crystal & space group & system & method & calculated direct band gap [eV] & measured \\
\hline
GaAl$_2$BN$_4$ & No. 6 & - & r²SCAN & 4.303 & - \\
AlBN$_2$ & No. 115 & (100)-plane biaxial strain: -1% & PBE & 2.938 & - \\
ZrSi$_5$N$_8$ & No. 82 & (001)-plane biaxial strain: -0.75% & GFN1-xTB (tight binding) & 1.879 & - \\
Sn$_2$SiGeO$_8$ & No. 47 & (001)-plane biaxial strain: +1% & PBE+D3(BJ) & 0.951 & - \\
GeSi$_5$N$_8$ & No. 6 & - & r²SCAN0 & 6.917 & - \\
MgZn$_3$O$_4$ & No. 25 & (001)-plane biaxial strain: -1.5% & HSE06@PBE & 2.887 & MgZn3O4 (alloy, P63mc): band gap 3.83 eV (film, optical absorption) \\
Mo$_4$SSe$_7$ & No. 8 & - & PBE+D3(BJ) & 1.137 & - \\
ilmenite-type zinc metagermanate & No. 148 & - & HSE06@PBE & 4.070 & - \\
diindium pentatelluride & No. 87 & - & PBEsol & 0.822 & - \\
CaZnO$_2$ & No. 156 & - & BLYP & 1.675 & - \\
MgPbO$_3$ & No. 161 & - & HSE06 & 2.064 & - \\
thallium monochloride & No. 225 & strained +2.25% in shear between [110] and [001] & GLLB-SC & 4.607 & unstrained TlCl (Pm-3m): smallest direct gap 3.42 eV \\